Within DFT (PBEsol), TaWN2 (space group P-6m2) is found to have a V/N of 10 Å³/atom.

Within MACE-MPA-0+D3(BJ) (machine-learned potential), Mg5CdO6 (space group C2/m) is found to have a V/N of 10 Å³/atom.

B2 RuTi (space group Pm-3m) was studied in DFT (PBEsol), where its V/N equals 14 Å³/atom. Measurements on it find a volume of 14.47 Å³/atom (diffraction).

Within rigid-ion Morse (force field), SnGeO4 (space group I-4m2) is found to have a V/N of 12 Å³/atom.

Within DFT (PBEsol), tetragonal scheelite bismuth vanadate (space group I4_1/a) is found to have a V/N of 13 Å³/atom. In experiments on BiVO4 (Pbcn), the volume is 13.46 Å³/atom (diffraction).

AlB3N4 (space group P-43m) was studied in PET-OMAD-S (machine-learned potential), where its V/N equals 7 Å³/atom.

Within PET-OMat-S (machine-learned potential), CuPt-ordered GaAlAs2 is found to have a V/N of 24 Å³/atom.

Within DFT (PBEsol), Mn3CoIr2Ge6 (space group Cmmm) is found to have a V/N of 15 Å³/atom.

La2YAlO6 (space group P2_1) was studied in DFT (PBEsol), where its V/N equals 15 Å³/atom.

Na2HF (space group P4/mmm) was studied in DFT (PBEsol), where its V/N equals 13 Å³/atom.

diamond cubic Si (space group Fd-3m) was studied in PET-MAD-S 1.6 (machine-learned potential), where its V/N equals 20 Å³/atom. As measured, it has a volume of 20.02 Å³/atom (diffraction).

Within PBE+D3(BJ), fcc calcium (space group Fm-3m) is found to have a V/N of 40 Å³/atom. Experimentally, Ca (Fm-3m) has a volume of 43.34 Å³/atom (diffraction).

Within DFT (PBEsol), LuIn3 (space group Pm-3m) is found to have a V/N of 23 Å³/atom. In the lab, it shows a volume of 23.59 Å³/atom (diffraction).

Within DFT (PBEsol), ZrPtSi (space group Pnma) is found to have a V/N of 16 Å³/atom. In the lab, ZrPtSi (Pnma) shows a volume of 16.17 Å³/atom (295 K, diffraction).

Within vdW-DF2, tantalum disulfide (space group R-3m) is found to have a V/N of 22 Å³/atom. In experiments on TaS2 (Fmm2), the volume is 35.06 Å³/atom (diffraction).

Within PBE+D3(BJ), WMoS3Se (space group Cm) is found to have a V/N of 18 Å³/atom.

Sn6Ge8Si3C3 (space group Pm) was studied in DFT (PBEsol), where its V/N equals 22 Å³/atom.

Within DFT (PBE), Y4O4TeSe (space group Cmmm) is found to have a V/N of 19 Å³/atom.

Within DFT (PBEsol), copper aluminum ditelluride (space group R-3m) is found to have a V/N of 22 Å³/atom.

Within r2SCAN+D3(BJ), HgZnSeTe (space group P3m1) is found to have a V/N of 28 Å³/atom.

IrPtAu2 (space group P-6m2) was studied in SevenNet-0 (machine-learned potential), where its V/N equals 16 Å³/atom.

Within DFT (PBE), scandium aluminate (space group R3c) is found to have a V/N of 10 Å³/atom. Measurements on ScAlO3 (Pnma) find a volume of 9.30 Å³/atom (293 K, diffraction).

Li2AgCu2Cl5 (space group C2/m) was studied in DFT (PBE), where its V/N equals 22 Å³/atom.

Within DFT (LDA), CoC2N2S2 (space group C2/m) is found to have a V/N of 14 Å³/atom. When it is measured, the volume is 16.55 Å³/atom (2 K, diffraction).